Simulation summary

trigonal potassium fluorogermanate, (0001) plane strained biaxially by -1.2% by mBJ => calculated band gap 9.37 eV
RbBe4As3 in P4/mmm by r²SCAN+SOC => calculated band gap 0.74 eV
Ca2TiO4 in P4122, +1.5% uniaxial strain along [001] by DD-RSH-CAM => calculated band gap 6.55 eV
CePt4In in F-43m by HSE06 => calculated band gap 0.00 eV [lab value: band gap = 0 eV (cubic, a metal, no gap)]
Cu2CdGeSeS3 in P1 by r2SCAN => calculated band gap 0.63 eV
SrLaCu2In12 in I4/mmm by r2SCAN => calculated band gap 0.00 eV
tin(II) telluride (SnTe) in F-43m by LDA => calculated band gap 0.00 eV [lab value: SnTe (Fm-3m): band gap = 0.18 eV]
C5H4Cl2OS2 in C2/c by HSE06+D3(BJ) => calculated band gap 4.13 eV
NaNbS2 in P-6m2, (0001) biaxial strain, ε_∥ = -3%, ε_⊥ = 0 by HSE06 => calculated band gap 1.12 eV
Pt5S5O3 in Cm by HSE06 => calculated band gap 0.91 eV
CuAuSn in I4/mmm, (001) plane strained biaxially by +1% by HSE06 => calculated band gap 0.00 eV
TiGa7 in Fm-3m, lattice fixed to that of TiAl7 by optB88-vdW => calculated band gap 0.00 eV
La6GeTe3S2 in C2/m by HSE12s+SOC => calculated band gap 0.00 eV
phenanthrene (C14H10), at p = 2 GPa by r²SCANh => calculated band gap 3.34 eV
Cd6S2SeTe3 in Cm, (001) plane strained biaxially by -2% by HSEsol => calculated band gap 1.06 eV
WMoSSe3 in Pm, [010] axis strained uniaxially by -1.6% by mBJ => calculated band gap 1.09 eV
BaZrPbO5 in C2/c, (100) plane strained biaxially by -0.5% by HSE06 => calculated band gap 2.83 eV
ZrSiO4 in I41/amd, +2% biaxial strain in the (110) plane, other dimensions held by HSE06 => calculated band gap 6.26 eV [lab value: unstrained ZrSiO4 (I41/amd): band gap = 7.1 eV (estimate from synchrotron-excited luminescence spectra)]
WNi2Si3 in Pmc21, (100) plane strained biaxially by +0.75% by optB88-vdW => calculated band gap 0.00 eV
Kr in P63/mmc by DD-r²SCANH => calculated band gap 12.18 eV [lab value: Kr (solid, Fm-3m): band gap = 11.7 eV (20 K, optical absorption)]
KAlSe2 in I-42d, at p = 8 GPa by evGW@r²SCAN => calculated band gap 4.83 eV
GaBiS in C2/m by LDA (remark: doubtful: the gap is so narrow that the bands may be crossed or inverted) => calculated band gap 0.04 eV
SbPOCl8 in Pnma by HSE06+D3(BJ) => calculated band gap 3.38 eV
SnTeS4 in P-1, (100) plane strained biaxially by +0.5% by revM11 => calculated band gap 5.92 eV
BiSbS3 in C2/m, lattice fixed to that of BiSbSe3 by mBEEF => calculated band gap 1.12 eV
Mo3RuIrPt in Amm2, at p = 12 GPa by PBEsol => calculated band gap 0.00 eV
ZrTiSSe3 in Pm, [001] axis strained uniaxially by +1% by LDA => calculated band gap 0.00 eV
BiSeI in P21/m, +1% biaxial strain in the (100) plane, other dimensions held by r²SCAN+D3(BJ) => calculated band gap 1.56 eV [lab value: unstrained BiSeI (Pnma): band gap = 1.3 eV (experimental value quoted from Springer Materials)]
Hf3Nb2C3N2 in I4/mmm by PBEsol+DMFT => calculated band gap 0.00 eV
Ti4SiC5 in R3m by MS1 => calculated band gap 0.00 eV
Ni4In3Sn3Sb2 in R3m by HSE03 => calculated band gap 0.00 eV
Hf3PtSe8 in P-1, C2/m site ordering by HSE06+D3(BJ) => calculated band gap 0.76 eV